DFT results

Within BLYP, hexagonal CuCN (space group P6mm, No. 183) ((11-20)-plane biaxial strain: +2.4%, cell clamped out of plane) (remark: doubtful: it relaxed to a cell whose proportions differ from the given one's by over 8%) is found to have a calculated Eg (direct) of 2.433 eV.
monoclinic C3H3BrN2O3 (space group P21/m, No. 11) (under biaxial strain of +1% in the (100) plane) was studied in HSE06+D3, where its calculated Eg (direct) equals 4.329 eV, its E(ε) − E(0) equals 0.043 meV/atom and its direction-averaged in-plane stress σip (positive for tension) equals 0.206 GPa.
Within HSE06, monoclinic Ba2GaSe4 (space group P21/c, No. 14) is found to have a calculated Eg (direct) of 1.941 eV. Experimentally, it has a band gap of 1.63 eV (UV/vis/NIR diffuse reflectance).
Within PBE0, orthorhombic ordered AlAs0.5Sb0.5 (space group Aem2, No. 39) is found to have a calculated Eg (direct) of 2.363 eV.
NaAgI6 (space group P-1) (-0.75% biaxial strain in the (001) plane) was studied in HSE06, where its calculated Eg (direct) equals 0.870 eV, its E(ε) − E(0) equals 0.198 meV/atom and its direction-averaged in-plane stress σip (positive for tension) equals -0.092 GPa.
Within revM11, rhombohedral ordered Mg0.5Hg0.5S0.75Te0.25 (space group R3m, No. 160) is found to have a calculated Eg (direct) of 5.622 eV.
hexagonal KAlO2 (space group P63/mmc, No. 194) was studied in QSGW, where its calculated Eg (direct) equals 8.523 eV.
Cu2BiAlSe4 (space group I-42m) was studied in PBEsol, where its calculated Eg (direct) equals 0.622 eV.
monoclinic C10H10F6ClN2P (space group C2/m, No. 12) was studied in HSE06+D3, where its calculated Eg (direct) equals 5.487 eV.
Within PBEsol, monoclinic SnWO5 (space group C2, No. 5) (+3% uniaxial strain parallel to [010]) is found to have a calculated Eg (direct) of 2.493 eV.
tetragonal SrGeS2 (space group P4/mmm, No. 123) was studied in LDA, where its calculated Eg (direct) equals 0.549 eV.
Within GW (G₀W₀@r2SCAN), monoclinic ordered In0.6Al0.4P0.2Sb0.8 (space group C2, No. 5) (under biaxial strain of -1.5% in the (001) plane) is found to have a calculated Eg (direct) of 1.388 eV.
rhombohedral Sn3GeSi10 (space group R3m, No. 160) was studied in HSE06, where its calculated Eg (direct) equals 0.738 eV.
Within r2SCANh, rhombohedral ordered In0.4Ga0.6P0.8As0.2 (space group R3m, No. 160) is found to have a calculated Eg (direct) of 1.173 eV.
Within HSE06, monoclinic MgZnHg4S2Se4 (space group Cm, No. 8) is found to have a calculated Eg (direct) of 1.024 eV.
tetragonal beta-Bi2O3 (under biaxial strain of +1% in the (001) plane) was studied in r2SCAN, where its calculated Eg (direct) equals 2.042 eV. Experimentally, unstrained Bi2O3 (β, tetragonal, P-421c) has a band gap of 2.58 eV.
Within TASK, cubic Ba2TlSbO6 (space group Fm-3m, No. 225) (under biaxial strain of -4.5% in the (001) plane) is found to have a calculated Eg (direct) of 1.295 eV.
Within LDA, cubic KTaO3 (space group Pm-3m, No. 221) (under biaxial strain of -0.5% in the (110) plane) is found to have a calculated Eg (direct) of 2.670 eV. As measured, unstrained KTaO3 (Pm-3m) has a smallest direct gap of 4.15 eV (295 K, spectroscopic ellipsometry).
Within WC, CaBi2TiO6 (space group R3) is found to have a calculated Eg (direct) of 3.078 eV.
Within HSE06+D3, triclinic C4H5N3O2 (space group P1, No. 1) (-1.5% uniaxial strain parallel to [100]) is found to have a calculated Eg (direct) of 3.408 eV and a hole effective mass (harmonic mean over directions) of 1.771 mₑ.
trigonal MgZn2O3 (space group P3m1, No. 156) (-1.2% uniaxial strain parallel to [11-20]) was studied in OFR2, where its calculated Eg (direct) equals 1.156 eV. In the lab, MgZn2O3 (alloy, P63mc) shows a band gap of 3.99 eV (film, optical transmission).
Within PBEsol, monoclinic InAl2AsSb2 (space group Cm, No. 8) is found to have a calculated Eg (direct) of 0.524 eV.
BiPTe3 (space group R3m) was studied in r2SCAN+D3(BJ), where its calculated Eg (direct) equals 0.549 eV.
Within SOGGA, monoclinic ordered ZnTe0.375Se0.625 (space group Cm, No. 8) is found to have a calculated Eg (direct) of 0.874 eV.
Within AM05, orthorhombic KAgO2 (space group Pmmm, No. 47) (under biaxial strain of -1% in the (001) plane) is found to have a calculated Eg (direct) of 0.976 eV.
Within r2SCAN+D3(BJ), trigonal ordered PtS1.6Se0.4 (space group P-3m1, No. 164) (at 1.5 GPa) is found to have a calculated Eg (direct) of 0.781 eV.
Within DSH, Sr2YTaO6 (space group P21/c) is found to have a calculated Eg (direct) of 6.660 eV. As measured, it has an optical gap of 4.7 eV (at room temperature, from the onset of optical absorption).
monoclinic C6H6BFO2 (space group P21/c, No. 14) ((010)-plane biaxial strain: +2%, cell clamped out of plane) was studied in RS-DDH, where its calculated Eg (direct) equals 6.712 eV.
Within evGW@r2SCAN, tetragonal CdB2O4 (space group I4/m, No. 87) (-1.2% uniaxial strain parallel to [001]) is found to have a calculated Eg (direct) of 6.666 eV.
Within HSE06, Mg2Cu3SbO6 (space group R-3c) (-0.8% biaxial strain in the (10-10) plane) is found to have a calculated Eg (direct) of 2.566 eV.
triclinic TeSe3O (space group P1, No. 1) (under biaxial strain of +1.5% in the (001) plane) was studied in HSE06, where its calculated Eg (direct) equals 1.954 eV.
Within GW (G₀W₀@r2SCAN), monoclinic Mg2SnBeSe4 (space group C2/m, No. 12) is found to have a calculated Eg (direct) of 2.018 eV.